First-principles data

formula & space group & theory & atomic volume [Å3/atom] & measured \\
\hline
cubic RhPtGe & F$\bar{4}$3m, No. 216 & vdW-DF2 & 18 & - \\
triclinic CsHIF$_{7}$ & P$\bar{1}$, No. 2 & DFT (PBEsol) & 17 & volume = 16.32 Å³/atom (120 K, diffraction) \\
Cs4CrSe2S2 & C2 & r2SCAN meta-GGA & 39 & - \\
tetragonal Zr$_{4}$NbC$_{4}$ & I4/m, No. 87 & r2SCAN meta-GGA & 14 & - \\
orthorhombic CrGaS$_{3}$ & Cmc2$_{1}$, No. 36 & r²SCAN+rVV10 & 19 & - \\
orthorhombic Ga$_{5}$SbAs$_{2}$Se$_{3}$ & Pmm2, No. 25 & DFT-LDA & 24 & - \\
CuPS3 & C2/m & HSE06 hybrid DFT & 22 & - \\
tetragonal ordered HgSe$_{0.2}$Te$_{0.8}$ & I$\bar{4}$, No. 82 & r2SCAN meta-GGA & 34 & - \\
cubic Pt$_{3}$Al & - & r²SCAN+rVV10 & 15 & - \\
YbPb3 & Pm-3m & r2SCAN meta-GGA & 29 & volume = 28.82 Å³/atom (diffraction) \\
tetragonal TiTa & P4/mmm, No. 123 & DFT (PBEsol) & 17 & - \\
tetragonal BaMg$_{3}$La$_{2}$ & P4/mmm, No. 123 & BLYP & 35 & - \\